crystal, symmetry, system, functional, remark, calculated minimum vertical band gap [eV], measured
rutile tin dioxide (100) surface, -, d_slab = 11.9 Å, HSE06, -, 3.141, "bulk SnO2 (tetragonal, P42/mnm): band gap = 3.6 eV"
In3PAs2 (11-20) surface, P3m1, d_slab = 4.3 Å, HSE06, -, 2.354, "bulk In3PAs2 (alloy, F-43m): band gap = 0.7 eV (0 K, transmission edge and photoluminescence)"
MgO, Fm-3m, "(001) surface, 4.2 Å film", HSE06@PBE, -, 4.932, bulk MgO (Fm-3m): band gap = 7.8 eV (direct)
MgHgZnS3 (11-20) surface, P3m1, d_slab = 4.0 Å, HSE06@PBE, -, 3.857, -
hafnium silicate (HfSiO4), Cmmm, "(010) surface, d_slab = 12.9 Å", HSE06@PBE, -, 3.565, -
niobium nitride (NbN), I41md, "(110) surface, d_slab = 6.1 Å", PBEsol, doubtful: the gap is so narrow that the bands may be crossed or inverted, 0.269, -
4H diamond (carbon), P63/mmc, "(0001) surface, d_slab = 8.3 Å, hydrogen termination", GLLB-SC, -, 6.009, "bulk C (diamond, Fd-3m): smallest direct gap = 7.3 eV (298 K)"
In2Ga2AlP5 (11-20) surface, R3m, d_slab = 4.0 Å, LDA, -, 2.034, -
lanthanum yttrium oxide (LaYO3), P-3m1, -, PBEsol, -, 3.864, -
SnSi3H, -, "ultrathin sheet, Cl substituted for the outermost H atoms", PBEsol, -, 0.724, -
silver carbonate (Ag2CO3), P21/m, -, HSE06@PBE, -, 2.584, -
titanium dioxide-II (100) surface, Pbcn, d_slab = 9.2 Å, PBE, -, 2.370, "bulk TiO2 (anatase, I41/amd): smallest direct gap = 3.5 eV"